First-principles data

crystal; symmetry; case; method; remark; result; measured
YTlPbI6; P312; -; r2SCAN; -; "ρ_calc 4.976 g/cm^3; avg. NN distance r_NN 3.117 angstrom; lattice parameter a 8.048 angstrom; length of lattice vector c 7.507 angstrom; avg. NN distance at the Pb site (6 neighbors) 3.230 angstrom"; -
LaScSi; P4/nmm; -; r2SCAN; -; "ρ_calc 4.626 g/cm^3; avg. NN distance r_NN 2.973 angstrom; lattice parameter a 4.367 angstrom; length of lattice vector c 7.977 angstrom; avg. NN distance at the Sc site (8 neighbors) 2.961 angstrom"; -
PtSrSb₂; Cmmm, No. 65; -; PBEsol; -; "ρ_calc 8.208 g/cm^3; avg. NN distance r_NN 2.754 angstrom; lattice parameter a 6.093 angstrom; b-axis length 8.266 angstrom; length of lattice vector c 4.228 angstrom; avg. NN distance at the Sb site (3 neighbors) 2.831 angstrom"; -
PdBa₂H₄; I4/mmm, No. 139; -; r2SCAN; -; "ρ_calc 5.141 g/cm^3; avg. NN distance r_NN 2.201 angstrom; lattice parameter a 4.085 angstrom; length of lattice vector c 14.91 angstrom; avg. NN distance at the Ba site (8 neighbors) 2.762 angstrom"; -
Ga₂MgSe₂STe; P1, No. 1; -; r2SCAN; -; "ρ_calc 4.302 g/cm^3; avg. NN distance r_NN 2.405 angstrom; lattice parameter a 5.795 angstrom; b-axis length 5.871 angstrom; length of lattice vector c 6.727 angstrom; Se–neighbour distance averaged over the 3 closest atoms 2.482 angstrom"; -
SnW₃S₆Se₂; P3m1, No. 156; -; r2SCAN+D3(BJ); -; "ρ_calc 7.194 g/cm^3; avg. NN distance r_NN 2.469 angstrom; lattice parameter a 3.300 angstrom; length of lattice vector c 24.97 angstrom; avg. NN distance at the W site (6 neighbors) 2.466 angstrom"; -
ZnAg₂O₂; Ibam, No. 72; -; r2SCAN; -; "ρ_calc 5.925 g/cm^3; avg. NN distance r_NN 2.015 angstrom; lattice parameter a 5.771 angstrom; b-axis length 10.73 angstrom; length of lattice vector c 5.666 angstrom; avg. NN distance at the Ag site (10 neighbors) 2.914 angstrom"; -
half-Heusler BiRhTi; -; -; r2SCAN; -; "ρ_calc 9.851 g/cm^3; avg. NN distance r_NN 2.701 angstrom; lattice parameter a 6.237 angstrom; avg. NN distance at the Rh site (8 neighbors) 2.701 angstrom"; -
Cu₃Li₂KP₂; R3̄m, No. 166; -; r2SCAN; -; "ρ_calc 3.620 g/cm^3; avg. NN distance r_NN 2.538 angstrom; lattice parameter a 5.059 angstrom; length of lattice vector c 18.97 angstrom; avg. NN distance at the Li site (14 neighbors) 3.074 angstrom"; -
B20 RhSi; P2₁3, No. 198; -; r2SCAN; -; "ρ_calc 8.458 g/cm^3; avg. NN distance r_NN 2.483 angstrom; lattice parameter a 4.686 angstrom; avg. NN distance at the Rh site (13 neighbors) 2.685 angstrom"; density 8.3 g/cm³ (B20), a = 4.675 Å (FeSi type (B20), X-ray diffraction)
SnMoS₃Se; C2/m, No. 12; -; r2SCAN; -; "ρ_calc 4.667 g/cm^3; avg. NN distance r_NN 2.464 angstrom; lattice parameter a 13.01 angstrom; b-axis length 6.829 angstrom; length of lattice vector c 7.544 angstrom; lattice angle β of the conventional cell 124.1 deg"; -
W₂ZnCaO₈; I4̄, No. 82; -; r2SCAN; -; "ρ_calc 6.991 g/cm^3; avg. NN distance r_NN 1.885 angstrom; lattice parameter a 5.109 angstrom; length of lattice vector c 10.94 angstrom; Ca–neighbour distance averaged over the 8 closest atoms 2.391 angstrom; Zn–neighbour distance averaged over the 8 closest atoms 2.316 angstrom"; -
MgGa2SnN4; Pmm2; -; r2SCAN; -; "ρ_calc 5.553 g/cm^3; avg. NN distance r_NN 1.971 angstrom; lattice parameter a 3.291 angstrom; b-axis length 6.595 angstrom; length of lattice vector c 4.663 angstrom; avg. NN distance at the Sn site (4 neighbors) 2.065 angstrom"; -
SnHfTe₄; C2/m, No. 12; -; r2SCAN+D3(BJ); -; "ρ_calc 6.982 g/cm^3; avg. NN distance r_NN 2.895 angstrom; lattice parameter a 15.07 angstrom; b-axis length 3.966 angstrom; length of lattice vector c 7.313 angstrom; lattice angle β of the conventional cell 118.5 deg"; -
SnY₃Sb₄; Pm3̄m, No. 221; -; r2SCAN; -; "ρ_calc 5.994 g/cm^3; avg. NN distance r_NN 3.115 angstrom; lattice parameter a 6.229 angstrom; Sn–neighbour distance averaged over the 6 closest atoms 3.115 angstrom; Y–neighbour distance averaged over the 6 closest atoms 3.115 angstrom"; -
Na₂KSb; Fm3̄m, No. 225; (001)-plane biaxial strain: -1.6%; PBEsol; -; "ρ_calc 3.080 g/cm^3; avg. NN distance r_NN 3.309 angstrom; shortest Na–neighbor distance in the first coordination shell 3.309 angstrom; longest Na bond length in the first coordination shell 3.309 angstrom; (001) out-of-plane strain 1.450 %"; -
GaNb₄SiN₂; P6̄m2, No. 187; -; r2SCAN; -; "ρ_calc 7.403 g/cm^3; avg. NN distance r_NN 2.310 angstrom; lattice parameter a 3.184 angstrom; length of lattice vector c 12.71 angstrom; avg. NN distance at the Nb site (3 neighbors) 2.175 angstrom"; -
SnHg₂GeAs₂P₂; C2, No. 5; -; r2SCAN; -; "ρ_calc 6.582 g/cm^3; avg. NN distance r_NN 2.455 angstrom; lattice parameter a 8.364 angstrom; b-axis length 11.54 angstrom; length of lattice vector c 5.904 angstrom; lattice angle β of the conventional cell 134.6 deg"; -
RuPtCuAl; F-43m; -; r2SCAN; -; "ρ_calc 12.07 g/cm^3; avg. NN distance r_NN 2.585 angstrom; lattice parameter a 5.970 angstrom; avg. NN distance at the Cu site (8 neighbors) 2.585 angstrom"; -
Y2LiSn; P4/mmm; -; r2SCAN; -; "ρ_calc 4.897 g/cm^3; avg. NN distance r_NN 3.250 angstrom; lattice parameter a 4.923 angstrom; length of lattice vector c 4.245 angstrom; avg. NN distance at the Li site (14 neighbors) 3.458 angstrom"; -
CaB₂GeO₆; R3̄, No. 148; -; r2SCAN; -; "ρ_calc 3.823 g/cm^3; avg. NN distance r_NN 1.527 angstrom; lattice parameter a 4.708 angstrom; length of lattice vector c 15.63 angstrom; avg. NN distance at the Ca site (6 neighbors) 2.374 angstrom"; -
NaKTeBrCl₅; P1, No. 1; -; r2SCAN; -; "ρ_calc 2.568 g/cm^3; avg. NN distance r_NN 2.667 angstrom; lattice parameter a 6.763 angstrom; b-axis length 6.975 angstrom; length of lattice vector c 7.049 angstrom; Br–neighbour distance averaged over the 3 closest atoms 3.015 angstrom"; -
Ir₃Hf₂Sc; P4/mmm, No. 123; -; r2SCAN; -; "ρ_calc 15.83 g/cm^3; avg. NN distance r_NN 2.807 angstrom; lattice parameter a 3.117 angstrom; length of lattice vector c 10.57 angstrom; avg. NN distance at the Ir site (14 neighbors) 3.006 angstrom"; -
Sn₂C₉Si; P3m1, No. 156; -; PBEsol; -; "ρ_calc 5.422 g/cm^3; avg. NN distance r_NN 1.680 angstrom; lattice parameter a 2.841 angstrom; length of lattice vector c 16.37 angstrom; avg. NN distance at the C site (4 neighbors) 1.817 angstrom"; -
BaSrPb; F-43m; -; r2SCAN; -; "ρ_calc 5.041 g/cm^3; avg. NN distance r_NN 3.589 angstrom; lattice parameter a 8.288 angstrom; avg. NN distance at the Pb site (8 neighbors) 3.589 angstrom"; -
W₂Nb; Cmme, No. 67; -; r2SCAN; -; "ρ_calc 15.44 g/cm^3; avg. NN distance r_NN 2.742 angstrom; lattice parameter a 3.195 angstrom; b-axis length 4.519 angstrom; length of lattice vector c 13.72 angstrom; avg. NN distance at the Nb site (14 neighbors) 3.006 angstrom"; -
GaKTe₂; I4/mcm, No. 140; -; HSE06; -; "ρ_calc 4.597 g/cm^3; avg. NN distance r_NN 2.867 angstrom; lattice parameter a 8.661 angstrom; length of lattice vector c 7.012 angstrom; avg. NN distance at the K site (10 neighbors) 3.650 angstrom"; -
Al₂Mn; P6/mmm, No. 191; -; r2SCAN; not the ground state; "ρ_calc 4.003 g/cm^3; avg. NN distance r_NN 2.592 angstrom; lattice parameter a 4.373 angstrom; length of lattice vector c 2.727 angstrom; avg. NN distance at the Mn site (14 neighbors) 2.849 angstrom"; -
Ga₃CdLi₂Sc₆; Immm, No. 71; -; r2SCAN; -; "ρ_calc 4.296 g/cm^3; avg. NN distance r_NN 2.893 angstrom; lattice parameter a 4.788 angstrom; b-axis length 6.785 angstrom; length of lattice vector c 14.40 angstrom; Cd–neighbour distance averaged over the 8 closest atoms 2.950 angstrom"; -
ZnK₂Se₂; Ibam, No. 72; -; HSE06; -; "ρ_calc 3.349 g/cm^3; avg. NN distance r_NN 2.837 angstrom; lattice parameter a 6.977 angstrom; b-axis length 13.20 angstrom; length of lattice vector c 6.492 angstrom; avg. NN distance at the Se site (2 neighbors) 2.507 angstrom"; a = 6.928 Å (powder XRD, on the paper's own axes)
InGa₃S₆; R3, No. 146; -; r2SCAN; -; "ρ_calc 4.468 g/cm^3; avg. NN distance r_NN 2.405 angstrom; lattice parameter a 6.264 angstrom; length of lattice vector c 16.94 angstrom; avg. NN distance at the Ga site (6 neighbors) 2.480 angstrom"; -
In₂YS₃; P3̄m1, No. 164; -; PBEsol; -; "ρ_calc 4.859 g/cm^3; avg. NN distance r_NN 2.767 angstrom; lattice parameter a 3.934 angstrom; length of lattice vector c 10.57 angstrom; avg. NN distance at the In site (6 neighbors) 2.961 angstrom"; -